DFT results

PBE gives ZnSnP$_{2}$ (space group No. 115) a calculated energy gap of 0.44 eV. Experimentally, ZnSnP2 (chalcopyrite, I-42d) has a band gap of 1.45 eV.

r2SCAN gives cubic ZrN (remark: doubtful: it includes the strain energy of another functional's geometry) a heat of formation of -1.95 eV atom⁻¹. In experiments on it, the formation enthalpy is -88 kcal/mol (rock-salt, 298 K).

LDA predicts that Ge5Si3 (space group P3m1) (remark: without LO-TO splitting) has a highest-frequency Γ mode without LO–TO splitting of 409 cm-1.

LDA+U predicts that ordered Hf$_{0.75}$Ti$_{0.25}$O$_{2}$ (space group No. 21) ((001) biaxial strain, ε = +2%) (remark: doubtful) has a m$_{h}$* (harmonic average over directions) of 2.259 m_e.

PET-OMAD-S (machine-learned potential) gives GaInSb2 (space group P3m1) (remark: without LO-TO splitting) a highest-frequency Γ mode without LO–TO splitting of 197 cm-1.

PBEsol gives L12 Pt$_{3}$Zn (space group No. 221) (uniaxial ε_[001] = +3%, ε$_{⊥}$ = 0) a N(E) within ~0.2 eV of E$_{F}$ of 0.945 states/eV per atom, an energy relative to the unstrained structure of 11.82 meV/atom and a tension-positive uniaxial stress of 8.602 GPa.

PBE predicts that MgZrBi$_{2}$ (space group No. 166) (-0.5% [0001] uniaxial strain) has a N(E) within ~0.2 eV of E$_{F}$ of 0.420 states/eV per atom and a Fermi-surface average of v$_{F}$ of 4.941 10⁵ m/s.

AM05 gives GeSc$_{2}$SeTe$_{3}$ (space group No. 44) (remark: doubtful: it includes the strain energy of another functional's geometry) a heat of formation of -0.87 eV atom⁻¹.

MACE-MPA-0 (machine-learned potential) gives Hf4WSi5 (space group R-3m) (remark: without LO-TO splitting) a highest-frequency Γ mode without LO–TO splitting of 325 cm-1.

PBE gives a sheet of Sn2SSe (on the lattice of Ge2SSe) (remark: doubtful: it relaxed to a cell whose proportions differ from the given one's by over 8%) an EA of 3.38 eV.

rev-vdW-DF2 predicts that CrSBr (space group No. 59) (uniaxial ε_[001] = +1.6%, ε$_{⊥}$ = 0) has an average nearest-neighbor distance of 2.424 angstrom, a minimum distance from S to its nearest neighbors of 2.381 angstrom and a maximum first-shell S–neighbour separation r$_{max}$ of 2.394 angstrom.

PBE gives Pd$_{2}$Ge (space group No. 62) a density of 10.16 g/cm^3, an average nearest-neighbor distance of 2.486 angstrom, a lattice parameter a of 6.518 angstrom, a b of 3.763 angstrom, a cell length c of 7.611 angstrom and a ⟨d$_{NN}$⟩ (Pd site, 13-fold coordination) of 2.907 angstrom. Measurements on Pd2Ge (Fe2P type, P-62m) find a density of 10.69 g/cm³ (X-ray density).

PBEsol predicts that InCuO (space group No. 67) has an average volume per atom of 17.0 Å^3/atom.

rev-vdW-DF2 predicts that ScGe$_{2}$SbTe$_{5}$ (space group No. 156) has a m$_{h}$* (harmonic average over directions) of 0.127 m_e.

r2SCAN predicts that In$_{3}$P$_{2}$Sb (space group No. 119) has a calculated minimum direct band gap of 0.328 eV.

HSE06@PBE gives TaNbO$_{5}$ (space group No. 12) (-2.4% [010] uniaxial strain) a calculated energy gap of 4.06 eV.

PET-OMAD-S (machine-learned potential) gives Ti$_{3}$Nb$_{3}$Al$_{2}$C$_{4}$ (space group No. 164) ((0001) biaxial strain, ε = -1%) an average volume per atom of 12.7 Å^3/atom.

PBE gives Li$_{2}$Al$_{2}$SiGe$_{3}$O$_{12}$ (space group No. 1) (+0.8% [100] uniaxial strain) a maximum first-shell Ge–neighbour separation r$_{max}$ of 1.791 angstrom and a mean ε$_{trans}$ of -0.249 %.

PBE predicts that Pt$_{2}$Si (space group No. 194) (under 3 GPa pressure) has an average volume per atom of 14.9 Å^3/atom. In experiments on Pt2Si (I4/mmm) at ambient pressure, the volume is 15.49 Å³/atom (diffraction).

CHGNet 0.3.0 (machine-learned potential) gives L12 Ni3Fe (space group Pm-3m) a bulk modulus B of 119 GPa.

MACE-MPA-0 (machine-learned potential) gives ScTaPt2Ga2 (space group Pmc21) a lowest zone-centre optic mode frequency (negative when imaginary) of 59.13 cm-1.

PBE gives HfZrGe$_{2}$O$_{8}$ (space group No. 82) ((001) biaxial strain, ε = +1%) (remark: doubtful) a m$_{h}$* (harmonic average over directions) of 4.945 m_e.

r2SCAN predicts that Zr$_{3}$N$_{2}$O$_{3}$ (space group No. 36) ((001) biaxial strain, ε = -2.25%) (remark: doubtful) has a m$_{e}$* of 1.13 m_e.

PET-OMat-S (machine-learned potential) predicts that Au$_{2}$CuIn$_{3}$Sn$_{6}$ (space group No. 156) ((0001) in-plane biaxial strain of +1.6%, no out-of-plane cell relaxation) has an energy relative to the unstrained structure of 4.146 meV/atom and an average in-plane stress (σ$_{xx}$ + σ$_{yy}$)/2 (tensile > 0) of 1.592 GPa.

r2SCAN+D3(BJ) gives ordered AlAs$_{0.75}$P$_{0.25}$ (space group No. 215) a bulk modulus B of 83 GPa.

PBE gives GeSiO4 (space group Ima2) (at 1.5 GPa) an average volume per atom of 16.8 Å^3/atom.

r2SCAN predicts that NaTlNiO$_{2}$ (space group No. 14) has a calculated E$_{g}$ sampled on the k-grid (possibly larger than the full-zone gap, set to 0 when less than 0.1 eV) of 0.95 eV.

PET-OMAD-S (machine-learned potential) predicts that Al2NP (space group P-4m2) has an average volume per atom of 14.8 Å^3/atom.

PBEsol predicts that Cu$_{3}$PdN (space group No. 221) has a N(E) within ~0.2 eV of E$_{F}$ of 0.098 states/eV per atom, an isotropic shear modulus μ (Hill approximation) of 74.46 GPa, a Hill-averaged Young's modulus of 197.7 GPa, a c$_{11}$ of 330.3 GPa, a c$_{12}$ of 122.0 GPa and a c$_{44}$ of 59.33 GPa.

PBEsol gives Ca$_{2}$LaCP (space group No. 99) (under 2 GPa pressure) an average volume per atom of 23.6 Å^3/atom.

WC predicts that ZrGeO4 (space group P-4m2) has a lowest zone-centre optic mode frequency (negative when imaginary) of -49.16 cm-1.

PBE gives ZnS (space group P63mc) (+3.38% shear strain between [1-100] and [0001]) an average nearest-neighbor distance of 2.350 angstrom, a minimum distance from S to its nearest neighbors of 2.348 angstrom and a maximum first-shell S–neighbour separation r$_{max}$ of 2.366 angstrom.